Calculated properties

MgHgZn2Te4 in Aem2 by PET-OMAD-S+D3(BJ) (machine-learned potential) => B0 48 GPa
Y-Ag-Cu-Sn compound YAgCuSn in F4̄3m by WC => N(E) within ~0.2 eV of EF 0.321 states/eV per atom
Sc-Rh-Pd compound Sc₅RhPd₄ in P4/mmm, (100) biaxial strain, ε∥ = +2%, ε⊥ = 0 by DFT (r2SCAN) (remark: doubtful) => strain energy per atom 11.98 meV per atom
Al₂Co₂Ir₂FeHf in P4̄m2 by MACE-MPA-0 (machine-learned potential) => B0 209 GPa
HfCoGe in Pnma, +0.5% uniaxial strain along [010] by DFT (r2SCAN) => lattice parameter a 6.439 Å, unit-cell edge length b 3.907 Å, c-axis lattice parameter 7.110 Å, calculated density 11.51 g cm⁻³, mean distance to the closest neighbouring atom 2.491 Å, minimum distance from Hf to its nearest neighbors 2.718 Å
Nb2Fe3Sn2 in R3m by hybrid DFT (HSE06) => volume 15.2 A^3/atom
Nb₃MnSi₂Sn₂ in P6̄m2 by DFT-PBEsol (remark: without LO-TO splitting) => top zone-centre optical mode 436 cm^-1
Ca-Li-Bi compound CaLiBi in P4/nmm by PET-OMat-S (machine-learned potential) => lowest zone-center optical phonon frequency (negative if imaginary) 55.72 cm^-1
SnCdAg₂Se₂Te₂ in C2 by OFR2 (remark: doubtful: it includes the strain energy of another functional's geometry) => energy relative to the Fmm2 ordering -5.840 meV per atom
Ca₂ScIn₃O₈ (calcium scandium indium oxide) in Cm by hybrid DFT (HSE06) => computed energy gap 3.98 eV
CsCl-type RuV, ε_[111] = +2.4%, uniaxial by CHGNet 0.3.0 (machine-learned potential) => volume 13.7 A^3/atom; vs measured: unstrained RuV (Pm-3m): volume = 13.50 Å³/atom (diffraction)
C₂N₂O₃ in Pnma by r2SCAN+D3(BJ) => volume 13.8 A^3/atom